Calculated properties

With DFT-PBE, we obtain for PdNiAuZn in P4_2/mmc, tetragonal (remark: doubtful: the cells may differ in a second way, such as a distortion that only some of them made, so their differences needn't come from the stated change) a mean atomic volume of 14.4 Å^3/atom.
Calculations on HfSiO4 in Cmmm, orthorhombic ((100) biaxial strain, ε = -1.2%) with GW (G₀W₀@PBE) yield a calculated band-gap energy of 3.62 eV. Experiment gives unstrained HfSiO4 (amorphous) a band gap of 6.0 eV.
With DFT-PBEsol, we obtain for MgZn3O4 in I-42m (+0.75% biaxial strain in the (001) plane) a calculated band-gap energy of 1.16 eV. Experimentally, Mg0.25Zn0.75O (alloy, wurtzite, P63mc) has a band gap of 3.8 eV (film, 300 K, optical absorption).
Calculations on α-quartz SiO2 ((0001) biaxial strain, ε = +1%) with DFT-PBE (remark: without LO-TO splitting) yield a highest-frequency Γ mode without LO–TO splitting of 1140 cm^-1. In experiments on unstrained SiO2 (P3221), the highest zone-centre phonon is 1157 cm⁻¹ (1.5 K, infrared reflectivity fit).
Calculations on SnSiO4 in Cmmm with DFT (LDA) yield a lowest optical phonon frequency at Γ (imaginary shown as negative) of 135.1 cm^-1.
With HSE06+D3(BJ)-ATM, we obtain for Y2Sc3Al2InN8 in Pmm2, orthorhombic (sheared by +5.4% between the [100] and [010] axes) a calculated band-gap energy of 1.61 eV.
With DFT-r2SCAN, we obtain for half-Heusler ScAuSn in F-43m, cubic a K_0 of 101 GPa.
Calculations on WZ InP (under uniaxial strain of +4.5% in the [0001] direction, other dimensions fixed) with DFT-r2SCAN yield a conduction-band effective mass of 0.06 mₑ. As measured, InP (P63mc) has an electron mass of 0.078 m_e (nanostructure, along c, magneto-photoluminescence up to 29 T).
Calculations on Cd3Be3S5Se in P3m1, trigonal (uniaxial [0001] strain of -1%) with HSE06@PBE yield a calculated E_g^dir of 2.716 eV.
With DFT-PBEsol, we obtain for Sr2HfTiO6 in Amm2, orthorhombic ((010) biaxial strain, ε = -2.4%) a mean atomic volume of 12.5 Å^3/atom.
Calculations on GaS in F-43m, cubic with revTPSS yield a DOS within ~0.2 eV of E_F of 0.787 states/eV per atom and a Fermi velocity averaged over the Fermi surface of 3.799 10⁵ m/s.
With EAM (force field), we obtain for TiTaW2Mo4 in R-3m, rhombohedral a K_0 of 247 GPa.